Simulation summary

According to r²SCAN, NiPS3 in C2/m, monoclinic (-0.5% biaxial strain in the (001) plane) has a calculated band gap of 1.40 eV. Experimentally, NiPS3 (C2/m) has an optical gap of 1.8 eV (roughly, the onset of absorption above weak d–d peaks, between 10 and 400 K, by spectroscopic ellipsometry, on a single crystal).